Simulation summary

- Ca2 Hg1 O4 Pd1 (P4/mmm): LDA ΔEf -1.84 eV atom⁻¹
- Lu1 Nb1 O4 (P21): PBE ΔEf -3.16 eV atom⁻¹
- Cl1 Hf2 N1 (P-6m2): PBE ΔEf -0.93 eV atom⁻¹
- As1 Na1 Zn1 (P4/nmm): revPBE ΔEf -0.42 eV atom⁻¹
- Fe1 La1 O6 Sr2 (R-3): MS2 (remark: doubtful: it includes the strain energy of another functional's geometry) ΔEf -2.56 eV atom⁻¹
- Na3K2F5 (R-3m): PBEsol ΔEf -2.69 eV atom⁻¹
- beta-Si3N4: optB88-vdW (remark: doubtful: it includes the strain energy of another functional's geometry) ΔEf -1.24 eV atom⁻¹; vs experimental value: formation enthalpy = -828 kJ/mol (powder, 298.15 K, fluorine combustion calorimetry)
- ordered CuGa0.5In0.5Se2 (I-4): PET-OMat-S (machine-learned potential) ΔEf -0.45 eV atom⁻¹
- Ag1 Cu1 Pd1 Sn1 (F-43m): PBEsol ΔEf -0.16 eV atom⁻¹
- TaTiSiGe (Pmm2): PBE (remark: doubtful: it includes the strain energy of another functional's geometry) ΔEf -0.32 eV atom⁻¹
- Ag3 Cu2 Ni1 Sn2 (R3m): LDA ΔEf 0.15 eV atom⁻¹
- Cu3AgCl4 (P-43m): PBEsol ΔEf -0.40 eV atom⁻¹
- Fe2 Mn1 Ni5 (C222): MACE-MPA-0 (machine-learned potential) ΔEf -0.04 eV atom⁻¹
- Ruddlesden–Popper Sr3Ru2O7 (I4/mmm): PBE ΔEf -1.96 eV atom⁻¹
- ordered Sn0.125Ge0.875 (P3m1): PET-OMat-S (machine-learned potential) ΔEf 0.03 eV atom⁻¹
- In2 N1 Sb1 (Pmn21): PBE ΔEf 0.19 eV atom⁻¹
- Re1 S3 Se1 W1 (P3m1): vdW-DF ΔEf -0.54 eV atom⁻¹
- B1 Co3 Mn1 Sm1 (P6/mmm): PBE ΔEf -0.26 eV atom⁻¹
- Cs2 Mn1 S2 (Ibam): PBEsol (remark: doubtful: it includes the strain energy of another functional's geometry) ΔEf -0.94 eV atom⁻¹
- Al2 La1 O6 Y1 (P-3m1): PBE ΔEf -3.11 eV atom⁻¹
- Co1 Fe2 Mn1 (R3m): BLYP (remark: doubtful: it includes the strain energy of another functional's geometry) ΔEf 0.12 eV atom⁻¹
- Al2 Bi1 La1 O6 (I-42m): PBEsol ΔEf -2.78 eV atom⁻¹
- ordered Sn0.5Si0.5SeF (Pmn21): rev-vdW-DF2 ΔEf -1.32 eV atom⁻¹
- TaNbSb2 (Cm): WC ΔEf -0.03 eV atom⁻¹
- ordered In0.75Al0.25P (R3m): PBE (remark: doubtful: it includes the strain energy of another functional's geometry) ΔEf -0.33 eV atom⁻¹
- BaAl2Te4 (I422): SCAN ΔEf -1.01 eV atom⁻¹
- ordered Si0.5Ge2.5Sb4 (Pm): PET-MAD-S 1.6 (machine-learned potential) ΔEf 0.29 eV atom⁻¹
- Eu2 Pt7 Sc2 Si2 (Pbam): PBE+U ΔEf -0.97 eV atom⁻¹
- ordered PtGe0.5Si0.5 (Pmn21): PBE ΔEf -0.56 eV atom⁻¹
- Li1 O4 Sc1 Zn2 (P4/mmm): TPSS (remark: doubtful: it includes the strain energy of another functional's geometry) ΔEf -1.82 eV atom⁻¹
- Al2 Ir1 Nb1 (I-4m2): r2SCAN ΔEf -0.53 eV atom⁻¹
- Al2NAs (P-4m2): PET-OMAD-S (machine-learned potential) ΔEf -0.61 eV atom⁻¹